Benchmark for Fe4N (P-43m)

Formation energy
- calculated, MACE-MPA-0 (machine-learned potential): 0.173 eV/atom
- calculated, DFT (PBE): 0.247 eV/atom
- calculated, DFT (PBEsol): 0.199 eV/atom
- calculated, DFT-LDA: 0.015 eV/atom
- calculated, PET-OMat-S (machine-learned potential): 0.214 eV/atom
- measured: -11.1 kJ/mol, or -0.023 eV/atom (formation enthalpy, cubic, 298 K)

Lattice constant a
- calculated, DFT (PBEsol): 3.739 Å
- calculated, DFT-LDA: 3.631 Å
- calculated, DFT (PBE): 3.839 Å
- measured: 3.797 Å
- measured: 3.795 Å (cubic)

Volume
- calculated, PET-OMat-S (machine-learned potential): 10.94 Å³/atom
- calculated, DFT (PBE): 11.32 Å³/atom
- calculated, DFT (PBEsol): 10.45 Å³/atom
- calculated, DFT-LDA: 9.577 Å³/atom
- calculated, MACE-MPA-0 (machine-learned potential): 10.92 Å³/atom
- measured: 10.89 Å³/atom (diffraction)